DFT results

MnCo2Al in P4/mmm | DFT (PBEsol) | mean atomic volume 11.1 Å3/atom
C5H8NO3PS in P21/c, at 4.5 GPa | HSE06+D3(BJ) | mean atomic volume 8.6 Å3/atom [experiment: C5H8NO3PS (P21/c) at ambient pressure: volume = 10.47 Å³/atom (180 K, diffraction)]
AlGaInSb<sub>3</sub> in Cm, uniaxially strained by +1.5% along [001] | SevenNet-0 (machine-learned potential) | mean atomic volume 32.3 Å3/atom
Cu<sub>2</sub>HgS<sub>4</sub>Ti in I-42m | DFT (r2SCAN) | mean atomic volume 20.2 Å3/atom
CaMnSb<sub>2</sub> in P4/nmm | DFT (r2SCAN) | mean atomic volume 26.1 Å3/atom
BrF<sub>6</sub>Na in R-3m | DFT (PBEsol) (remark: doubtful) | mean atomic volume 15.5 Å3/atom
Nb<sub>3</sub>Ru<sub>4</sub>Ta in P4/mmm | DFT (PBEsol) | mean atomic volume 15.6 Å3/atom
Sb<sub>2</sub>Se<sub>2</sub>Te in R-3m, uniaxially strained by +1% along [11-20] | HSE06+D3 | mean atomic volume 28.8 Å3/atom [experiment: unstrained Sb2Se2Te (R3m): volume = 28.79 Å³/atom (diffraction)]
O<sub>6</sub>SnV<sub>2</sub> in C2/c | DFT (PBEsol) | mean atomic volume 11.2 Å3/atom
As<sub>2</sub>CsMg<sub>3</sub>PZn in Pmm2, -1.5% (010) biaxial strain | DFT (r2SCAN) | mean atomic volume 24.7 Å3/atom
Y6Al2O in Fm-3m | DFT (r2SCAN) | mean atomic volume 24.3 Å3/atom
Al2SSe2 in I41md, at 2 GPa | MACE-MPA-0+D3(BJ) (machine-learned potential) | mean atomic volume 24.7 Å3/atom
AlAu<sub>5</sub> in P4/mmm, +1.6% (001) biaxial strain | MS0 | mean atomic volume 16.7 Å3/atom
Fe<sub>3</sub>Ni in R-3m | DFT (r2SCAN) | mean atomic volume 11.5 Å3/atom
S<sub>3</sub>W in Pm-3m, uniaxially strained by -0.5% along [111] | rSCAN (remark: doubtful: the k-mesh, or the interpolation on it, may be too coarse) | mean atomic volume 25.3 Å3/atom
C4H12AuN2O6 in C2/c | vdW-DF-C09 | mean atomic volume 8.2 Å3/atom
C4H5BrClN3 in P-1 | rVV10 | mean atomic volume 11.8 Å3/atom [experiment: volume = 11.97 Å³/atom (158 K, diffraction)]
GaAl4P2As3 in R3m | DFT (PBEsol) | mean atomic volume 21.9 Å3/atom
LuN<sub>4</sub>O<sub>2</sub>Ta<sub>2</sub>Y in Fmm2 | DFT (r2SCAN) | mean atomic volume 12.2 Å3/atom
Cu2NiSn in P4/mmm | DFT (PBEsol) | mean atomic volume 13.3 Å3/atom [experiment: Cu2NiSn (Fm-3m): volume = 13.26 Å³/atom (diffraction)]
TlAgCdS2 in P2/c | DFT-LDA | mean atomic volume 23.6 Å3/atom
Al<sub>8</sub>W in I4/mmm, +2% (001) biaxial strain | r2SCAN+rVV10 | mean atomic volume 15.8 Å3/atom
Pt9AuSn2 in P4/mmm, +1% biaxial strain in the (001) plane | hybrid DFT (HSE06) | mean atomic volume 16.1 Å3/atom
Cr<sub>2</sub>Mo<sub>4</sub>Ta<sub>3</sub> in P-3m1, uniaxially strained by +2.25% along [1-100] | DFT (r2SCAN) | mean atomic volume 15.6 Å3/atom
CoNiAl2 in Fm-3m | PET-OMat-S (machine-learned potential) | mean atomic volume 11.9 Å3/atom
Fe<sub>7</sub>Ge in I4/mmm | PET-OMat-S (machine-learned potential) | mean atomic volume 11.6 Å3/atom
Co2NiGa3 in P4/mmm, -1% biaxial strain in the (001) plane | DFT (PBEsol) | mean atomic volume 11.7 Å3/atom
Al<sub>2</sub>As<sub>3</sub>In<sub>2</sub>Sb in Fmm2 | SevenNet-0 (machine-learned potential) | mean atomic volume 28.0 Å3/atom
HgSe<sub>4</sub>TeZn<sub>4</sub> in R3m | DFT (PBEsol) | mean atomic volume 24.6 Å3/atom
MoWZr2S8 in P3m1 | rVV10 | mean atomic volume 20.6 Å3/atom
Al<sub>5</sub>As<sub>4</sub>InSb<sub>2</sub> in P3m1 | DFT (PBEsol) | mean atomic volume 25.8 Å3/atom
1T-PtS<sub>2</sub> in P-3m1, +2% (10-10) biaxial strain | GFN1-xTB (tight binding) | mean atomic volume 17.5 Å3/atom [experiment: unstrained PtS2 (P-3m1): volume = 18.26 Å³/atom (diffraction)]